Computed values

compound; space group; theory; atomic volume [Å³ per atom]; measured
TiV2B6; P6/mmm; GGA-PBE; 8.1; -
CuGa2Se3Cl; Cm; r2SCAN+rVV10; 23.6; -
Sc3Hf2Si3; Cmcm; r²SCAN; 18.8; -
UV2O6; P-31m; r2SCAN+rVV10; 11.4; -
CaTa3C4; R-3m; r²SCAN; 12.1; -
ScBC; P63/mmc; r²SCAN; 8.9; -
Ra2CaBr6; I4/m; r2SCAN+rVV10; 33.9; -
Y2BiAlO6; Cmc21; r²SCAN; 13.8; -
MnNbO4; P-1; r2SCAN+U; 11.1; -
K3PbF7; Cm; r²SCAN; 17.8; -
Hf2O3Cl2; C2/m; HSE; 23.0; -
Zr3Ir; I-42m; GGA-PBE; 20.8; volume = 20.59 Å³/atom (diffraction)
Rb2NiPdF6; I4/mmm; r2SCAN+U; 14.7; -
TiTcS2Br2; P-1; r2SCAN+rVV10; 21.2; -
RbCuHfTe3; Cmcm; r2SCAN+rVV10; 29.9; -
LiZnTeCl; Pca21; r2SCAN+D4; 24.9; -
CsKBe2O3; C2/m; r2SCAN+rVV10; 16.8; -
Sr2CoWO6; P21/c; r2SCAN+U; 12.5; volume = 12.39 Å³/atom (diffraction)
Ba2EuWO6; Fm-3m; r²SCAN; 15.6; -
AcCoO3; Imma; r2SCAN+U; 12.1; -
Ta5C2S4; P3m1; GGA-PBE; 17.8; -
RbInCrSe3; C2/m; r2SCAN+rVV10; 32.2; -
ScNi2Sb; Fm-3m; r²SCAN; 14.9; -
Sr2Mn2CmO7; I4/mmm; r²SCAN; 12.3; -